DFT results

Compound; Space group; Theory; Volume [Å³/atom]; measured
Rh2Se; Cmcm; r2SCAN+rVV10; 18.0; -
Hf3Pd2Si3; Cmcm; DFT-r2SCAN; 16.4; -
Ru5Ti4Zr; P4/mmm; DFT-r2SCAN; 15.0; -
Cu4Mg3Zn2; C2/m; DFT-r2SCAN; 14.6; -
La4PPtTe2; P2/m; r2SCAN+rVV10; 30.8; -
CsS2Ti; Ama2; r2SCAN+rVV10; 34.7; -
Br8MnTl6; Fm-3m; r2SCAN+U+rVV10; 37.1; -
InRhTb; P-62m; DFT-r2SCAN; 21.1; volume 21.02 Å³/atom (diffraction)
CoTe2O5; Pnma; r2SCAN+U; 14.7; -
Br8CeLi2Sn; P-1; r2SCAN+rVV10; 31.0; -
Fe2P-type Pt2Ge; P-62m; DFT-r2SCAN; 15.5; -
FeO6SbSr2; P-1; r2SCAN+U; 12.5; -
Cr2O7Y2; I41/a; r2SCAN+U; 11.2; -
AgCa2Ga; Fm-3m; DFT-r2SCAN; 24.7; -
Al5Mn4Ni; P4/mmm; DFT-r2SCAN; 13.4; -
Bi2Pd8Sn; C2/m; DFT-r2SCAN; 17.4; -
Co5CrTi6; Cmmm; DFT-r2SCAN; 13.3; -
Cu2GePt5; Pbam; DFT-r2SCAN; 14.3; -
As3Ba3Ti; Cmce; r2SCAN+rVV10; 32.8; -
AmCsS4; P4/nbm; r2SCAN+rVV10; 25.9; -
Li3S8VY3; R-3m; DFT-r2SCAN; 20.7; -
CuC2NH2Br; P-1; r2SCAN+rVV10; 13.2; volume 13.89 Å³/atom (120 K, diffraction)
Ag5Cl8Cu; I-4; r2SCAN+U+rVV10; 22.1; -
Br5CdInMn; C2/c; r2SCAN+U+rVV10; 31.7; -
B4TbW; Pbam; DFT-r2SCAN; 10.6; -
La2NiRh3Sb4; P-4m2; DFT-r2SCAN; 21.6; -
AsCl5Rb2; I4mm; r2SCAN+rVV10; 29.9; -
ClO8PaS2; P-3m1; DFT-r2SCAN; 14.5; -
C12H9ClMnN8; P-1; r2SCAN+rVV10; 10.9; -
C12H16BrNO3; P-1; r2SCAN+rVV10; 8.9; -
C3Ge3Nb4Ti2; C2/c; DFT-r2SCAN; 14.0; -
B5KO9Sr; P21/c; DFT-r2SCAN; 11.8; volume 11.84 Å³/atom (296 K, diffraction)